First-principles data

We ran r2SCAN on Chevrel phase CaMo6S8 and found that its highest phonon frequency ω_max is 437 cm^-1, its phonon band center is 232 cm^-1, its Debye temperature from the first moment of the phonon density of states is 444 K, its largest gap in the vibrational density of states (VDOS) is 64 cm^-1, its vibrational zero-point energy is 43.1 meV per atom and its constant-volume specific heat capacity at 298 K is 0.381 kJ/(kg K). When CaPd(BO3)2 in #148 is calculated with r2SCAN, the highest phonon frequency ω_max is 1336 cm^-1, the frequency of the uppermost LO branch as q → 0 is 1336 cm^-1, the phonon band center is 538 cm^-1, the Debye temperature from the first moment of the phonon density of states is 1031 K, the largest gap in the vibrational density of states (VDOS) is 252 cm^-1 and the vibrational zero-point energy is 100.0 meV per atom. When Ba2Ca(BO3)2 in R-3m is calculated with r2SCAN, the highest phonon frequency ω_max is 1333 cm^-1, the frequency of the uppermost LO branch as q → 0 is 1333 cm^-1, the phonon band center is 442 cm^-1, the Debye temperature from the first moment of the phonon density of states is 849 K, the largest gap in the vibrational density of states (VDOS) is 267 cm^-1 and the vibrational zero-point energy is 82.3 meV per atom. When the titanium carbide Ti8C5 in #166 is calculated with r2SCAN, the highest phonon frequency ω_max is 701 cm^-1, the phonon band center is 397 cm^-1, the Debye temperature from the first moment of the phonon density of states is 762 K, the largest gap in the vibrational density of states (VDOS) is 93 cm^-1, the vibrational zero-point energy is 73.9 meV per atom and the constant-volume specific heat capacity at 298 K is 0.536 kJ/(kg K). We ran r2SCAN+rVV10 on the palladium vanadium sulfide Pd3V2S8 in #164 and found that its highest phonon frequency ω_max is 589 cm^-1, its frequency of the uppermost LO branch as q → 0 is 589 cm^-1, its phonon band center is 243 cm^-1, its Debye temperature from the first moment of the phonon density of states is 466 K, its largest gap in the vibrational density of states (VDOS) is 99 cm^-1 and its vibrational zero-point energy is 45.2 meV per atom. We ran r2SCAN+U on SrCaCo(PO4)2 in #2 and found that its highest phonon frequency ω_max is 1149 cm^-1, its frequency of the uppermost LO branch as q → 0 is 1149 cm^-1, its phonon band center is 446 cm^-1, its Debye temperature from the first moment of the phonon density of states is 856 K, its largest gap in the vibrational density of states (VDOS) is 284 cm^-1 and its vibrational zero-point energy is 83.0 meV per atom. When BaGd2Te4 in Pnma is calculated with r2SCAN+rVV10, the highest phonon frequency ω_max is 169 cm^-1, the frequency of the uppermost LO branch as q → 0 is 167 cm^-1, the phonon band center is 93 cm^-1, the Debye temperature from the first moment of the phonon density of states is 178 K, the largest gap in the vibrational density of states (VDOS) is 0 cm^-1 and the vibrational zero-point energy is 17.3 meV per atom. When the cesium copper oxide CsCu3O2 in #164 is calculated with r2SCAN, the highest phonon frequency ω_max is 640 cm^-1, the frequency of the uppermost LO branch as q → 0 is 640 cm^-1, the phonon band center is 249 cm^-1, the Debye temperature from the first moment of the phonon density of states is 478 K, the largest gap in the vibrational density of states (VDOS) is 214 cm^-1 and the vibrational zero-point energy is 46.3 meV per atom. We ran r2SCAN+rVV10 on the barium gadolinium silver sulfide BaGdAgS3 in #63 and found that its highest phonon frequency ω_max is 296 cm^-1, its phonon band center is 158 cm^-1, its Debye temperature from the first moment of the phonon density of states is 302 K, its largest gap in the vibrational density of states (VDOS) is 14 cm^-1, its vibrational zero-point energy is 29.3 meV per atom and its constant-volume specific heat capacity at 298 K is 0.283 kJ/(kg K). When cubic MgO2 is calculated with r2SCAN, the highest phonon frequency ω_max is 909 cm^-1, the phonon band center is 425 cm^-1, the Debye temperature from the first moment of the phonon density of states is 815 K, the largest gap in the vibrational density of states (VDOS) is 304 cm^-1, the vibrational zero-point energy is 79.0 meV per atom and the constant-volume specific heat capacity at 298 K is 0.946 kJ/(kg K). We ran r2SCAN+rVV10 on UO2(H2PO2)2·H2O in P21/c and found that its highest phonon frequency ω_max is 3573 cm^-1, its frequency of the uppermost LO branch as q → 0 is 3573 cm^-1, its phonon band center is 819 cm^-1, its Debye temperature from the first moment of the phonon density of states is 1572 K, its largest gap in the vibrational density of states (VDOS) is 917 cm^-1 and its vibrational zero-point energy is 152.4 meV per atom. We ran r2SCAN+U on NiSO4·H2O in C2/c and found that its highest phonon frequency ω_max is 3347 cm^-1, its frequency of the uppermost LO branch as q → 0 is 3345 cm^-1, its phonon band center is 765 cm^-1, its Debye temperature from the first moment of the phonon density of states is 1467 K, its largest gap in the vibrational density of states (VDOS) is 1626 cm^-1 and its vibrational zero-point energy is 142.3 meV per atom. When Ca2MgFe(CO3)4 in #2 is calculated with r2SCAN+U, the highest phonon frequency ω_max is 1569 cm^-1, the frequency of the uppermost LO branch as q → 0 is 1569 cm^-1, the phonon band center is 559 cm^-1, the Debye temperature from the first moment of the phonon density of states is 1072 K, the largest gap in the vibrational density of states (VDOS) is 272 cm^-1 and the vibrational zero-point energy is 103.9 meV per atom. We ran r2SCAN on KBH4 in P42/nmc and found that its highest phonon frequency ω_max is 2410 cm^-1, its frequency of the uppermost LO branch as q → 0 is 2410 cm^-1, its phonon band center is 967 cm^-1, its Debye temperature from the first moment of the phonon density of states is 1856 K, its largest gap in the vibrational density of states (VDOS) is 1081 cm^-1 and its vibrational zero-point energy is 179.9 meV per atom. We ran r2SCAN+rVV10 on the lanthanum zinc sulfide La2ZnS4 in #62 and found that its highest phonon frequency ω_max is 351 cm^-1, its frequency of the uppermost LO branch as q → 0 is 351 cm^-1, its phonon band center is 175 cm^-1, its Debye temperature from the first moment of the phonon density of states is 336 K, its largest gap in the vibrational density of states (VDOS) is 0 cm^-1 and its vibrational zero-point energy is 32.5 meV per atom. When the silver gold gallium oxide AgAuGa2O4 in #187 is calculated with r2SCAN (remark: may be too low, without LO-TO splitting), the highest phonon frequency ω_max is 707 cm^-1. When KNaNbOF5 in #129 is calculated with r2SCAN, the highest phonon frequency ω_max is 1012 cm^-1, the frequency of the uppermost LO branch as q → 0 is 1012 cm^-1, the phonon band center is 264 cm^-1, the Debye temperature from the first moment of the phonon density of states is 506 K, the largest gap in the vibrational density of states (VDOS) is 344 cm^-1 and the vibrational zero-point energy is 49.0 meV per atom. We ran r2SCAN on the lanthanum niobium oxide La3NbO7 in #62 and found that its highest phonon frequency ω_max is 821 cm^-1, its phonon band center is 295 cm^-1, its Debye temperature from the first moment of the phonon density of states is 566 K, its largest gap in the vibrational density of states (VDOS) is 22 cm^-1, its vibrational zero-point energy is 54.9 meV per atom and its constant-volume specific heat capacity at 298 K is 0.363 kJ/(kg K). We ran r2SCAN on the barium yttrium indium oxide Ba2YInO5 in #36 and found that its highest phonon frequency ω_max is 588 cm^-1, its frequency of the uppermost LO branch as q → 0 is 577 cm^-1, its phonon band center is 255 cm^-1, its Debye temperature from the first moment of the phonon density of states is 489 K, its largest gap in the vibrational density of states (VDOS) is 0 cm^-1 and its vibrational zero-point energy is 47.4 meV per atom. When BaGa2SiO6 in C2/c is calculated with r2SCAN, the highest phonon frequency ω_max is 1092 cm^-1, the frequency of the uppermost LO branch as q → 0 is 1092 cm^-1, the phonon band center is 401 cm^-1, the Debye temperature from the first moment of the phonon density of states is 769 K, the largest gap in the vibrational density of states (VDOS) is 165 cm^-1 and the vibrational zero-point energy is 74.6 meV per atom. When the cesium iron oxide Cs4FeO3 in #2 is calculated with r2SCAN+U+rVV10, the highest phonon frequency ω_max is 589 cm^-1, the frequency of the uppermost LO branch as q → 0 is 589 cm^-1, the phonon band center is 165 cm^-1, the Debye temperature from the first moment of the phonon density of states is 317 K, the largest gap in the vibrational density of states (VDOS) is 234 cm^-1 and the vibrational zero-point energy is 30.8 meV per atom. We ran r2SCAN+rVV10 on Laves phase KBi2 and found that its highest phonon frequency ω_max is 109 cm^-1, its phonon band center is 68 cm^-1, its Debye temperature from the first moment of the phonon density of states is 131 K, its largest gap in the vibrational density of states (VDOS) is 0 cm^-1, its vibrational zero-point energy is 12.7 meV per atom and its constant-volume specific heat capacity at 298 K is 0.162 kJ/(kg K). Experimentally, it has a Debye temperature of 123.4 K (single crystal, calorimetric, low-temperature specific heat). When Ba2Zr6BCl17 in I4/m is calculated with r2SCAN+rVV10, the highest phonon frequency ω_max is 663 cm^-1, the phonon band center is 194 cm^-1, the Debye temperature from the first moment of the phonon density of states is 373 K, the largest gap in the vibrational density of states (VDOS) is 292 cm^-1, the vibrational zero-point energy is 36.1 meV per atom and the constant-volume specific heat capacity at 298 K is 0.413 kJ/(kg K). When orthorhombic MnNiSi is calculated with r2SCAN, the highest phonon frequency ω_max is 432 cm^-1, the phonon band center is 255 cm^-1, the Debye temperature from the first moment of the phonon density of states is 488 K, the largest gap in the vibrational density of states (VDOS) is 71 cm^-1, the vibrational zero-point energy is 47.3 meV per atom and the constant-volume specific heat capacity at 298 K is 0.460 kJ/(kg K). When perovskite TbRhO3 is calculated with r2SCAN, the highest phonon frequency ω_max is 648 cm^-1, the frequency of the uppermost LO branch as q → 0 is 648 cm^-1, the phonon band center is 345 cm^-1, the Debye temperature from the first moment of the phonon density of states is 661 K, the largest gap in the vibrational density of states (VDOS) is 0 cm^-1 and the vibrational zero-point energy is 64.1 meV per atom. We ran r2SCAN on NaErS2 in R-3m and found that its highest phonon frequency ω_max is 314 cm^-1, its frequency of the uppermost LO branch as q → 0 is 314 cm^-1, its phonon band center is 181 cm^-1, its Debye temperature from the first moment of the phonon density of states is 348 K, its largest gap in the vibrational density of states (VDOS) is 0 cm^-1 and its vibrational zero-point energy is 33.7 meV per atom. When BaVF7 in P21/m is calculated with r2SCAN, the highest phonon frequency ω_max is 716 cm^-1, the frequency of the uppermost LO branch as q → 0 is 716 cm^-1, the phonon band center is 296 cm^-1, the Debye temperature from the first moment of the phonon density of states is 568 K, the largest gap in the vibrational density of states (VDOS) is 68 cm^-1 and the vibrational zero-point energy is 55.1 meV per atom. When TbCrTeO6 in #163 is calculated with r2SCAN+U, the highest phonon frequency ω_max is 745 cm^-1, the phonon band center is 394 cm^-1, the Debye temperature from the first moment of the phonon density of states is 756 K, the largest gap in the vibrational density of states (VDOS) is 67 cm^-1, the vibrational zero-point energy is 73.3 meV per atom and the constant-volume specific heat capacity at 298 K is 0.376 kJ/(kg K). When chalcopyrite CdSnAs2 in I-42d is calculated with r2SCAN+rVV10 (remark: may be too low, without LO-TO splitting), the highest phonon frequency ω_max is 233 cm^-1. We ran r2SCAN on MgRhF6 in P312 and found that its highest phonon frequency ω_max is 667 cm^-1, its frequency of the uppermost LO branch as q → 0 is 663 cm^-1, its phonon band center is 311 cm^-1, its Debye temperature from the first moment of the phonon density of states is 596 K, its largest gap in the vibrational density of states (VDOS) is 49 cm^-1 and its vibrational zero-point energy is 57.7 meV per atom. When TiOCl in #59 is calculated with r2SCAN+U+rVV10, the highest phonon frequency ω_max is 764 cm^-1, the frequency of the uppermost LO branch as q → 0 is 742 cm^-1, the phonon band center is 298 cm^-1, the Debye temperature from the first moment of the phonon density of states is 572 K, the largest gap in the vibrational density of states (VDOS) is 0 cm^-1 and the vibrational zero-point energy is 55.4 meV per atom. When TiOCl (low-temperature dimerised phase, P21/m) is measured, the Debye temperature is 210 K (single crystal, calorimetric, relaxation calorimetry). We ran r2SCAN on Na2C2O4 in #14 and found that its highest phonon frequency ω_max is 1742 cm^-1, its frequency of the uppermost LO branch as q → 0 is 1742 cm^-1, its phonon band center is 532 cm^-1, its Debye temperature from the first moment of the phonon density of states is 1020 K, its largest gap in the vibrational density of states (VDOS) is 450 cm^-1 and its vibrational zero-point energy is 98.9 meV per atom.